Simulation summary

KBiHf2O6 [P4/mmm, No. 123]
functional: GGA-PBE
effective mass of electrons: 0.45 m_e

ScFeGe [P-62m, No. 189]
functional: GGA-PBEsol
electronic density of states near the Fermi level (within about 0.2 eV): 1.053 states/eV per atom
spin polarization P close to the Fermi level: -49.60 %
largest on-site spin moment: 1.942 μB
observed: ordered moment = 0.53 μB (hexagonal Fe2P-type, single crystal, for Fe, 4 K, single-crystal neutron diffraction)

Ni2In5 [I4/mmm, No. 139], under an applied pressure of 8 GPa
functional: vdW-DF-cx
remark: doubtful
electronic density of states near the Fermi level (within about 0.2 eV): 0.409 states/eV per atom

Li2TaNbS6 [R3, No. 146]
functional: PET-OMat-S (machine-learned potential)
E_f: -0.9 eV per atom

hexagonal Na3Bi [P63/mmc]
functional: HSEsol
computed band gap: 0.2 eV
observed: Na3Bi (monolayer (single triple layer), (001) oriented, P63/mmc): band gap = 0.44 eV (monolayer, film, 5 K, scanning tunnelling spectroscopy)

zinc rhodium oxide spinel
functional: PET-OMat-S+D3(BJ) (machine-learned potential)
cell volume per atom: 11 Å³/atom
observed: volume = 11.12 Å³/atom (diffraction)

Si5C4Ge [P3m1, No. 156], under an applied pressure of 12 GPa
functional: GFN1-xTB (tight binding)
remark: doubtful: it relaxed to a cell whose proportions differ from the given one's by over 8%
cell volume per atom: 12 Å³/atom

InGaAlSb3 [P3m1, No. 156]
functional: PBEsol+D3(BJ)
remark: doubtful: it includes the strain energy of another functional's geometry
E_f: 0.0 eV per atom